Calculated properties

orthorhombic Co3Fe6Ni3Pt4 [Cmmm, No. 65], Ga atom occupying a Co lattice site (next to 8 Fe and 4 Pt), 1 in 6
functional: HSE06
remark: doubtful: the cells may differ in a second way, such as a distortion that only some of them made, so their differences needn't come from the stated change
energy of substitution: -0.3 eV

monoclinic La4RuZn2 [C2/m, No. 12]
functional: PBEsol
lowest Γ-point phonon frequency excluding acoustic modes (imaginary reported as negative): 53.91 cm⁻¹

orthorhombic Ga2STe2 [Imm2, No. 44], (100)-oriented surface, 12.3 Å film
functional: r²SCAN
CBM depth below vacuum: 3.9 eV

tetragonal AlPo2Tl [I4/mcm, No. 140], (101)-oriented surface, 10.7 Å film
functional: PET-MAD-S 1.6 (machine-learned potential)
surface energy σ: 0.4 J/m^2

cubic AuMgPdY [F-43m, No. 216]
functional: PET-OMAD-S (machine-learned potential)
remark: without LO-TO splitting
top zone-centre optical mode: 225 cm⁻¹

ScTiGe4 [Amm2]
functional: MACE-MPA-0 (machine-learned potential)
lowest Γ-point phonon frequency excluding acoustic modes (imaginary reported as negative): 91.42 cm⁻¹

rhombohedral Bi2Se3 [R-3m, No. 166], Y atom occupying a Bi lattice site, 1 in 14
functional: rev-vdW-DF2
calculated widest gap in the density of states around E_F: 0.679 eV
calculated gap between the highest occupied and lowest unoccupied levels: 0.679 eV
measured: undoped Bi2Se3 (quintuple-layer structure, R-3m): band gap 0.3 eV (ARPES)

triclinic ordered Mg1.5Zn0.5GaPN4 [P1, No. 1]
functional: PET-OMAD-S+D3(BJ) (machine-learned potential)
transverse sound velocity v_t of the polycrystalline aggregate: 4.439 km/s
Debye temperature derived from elastic moduli: 668.9 K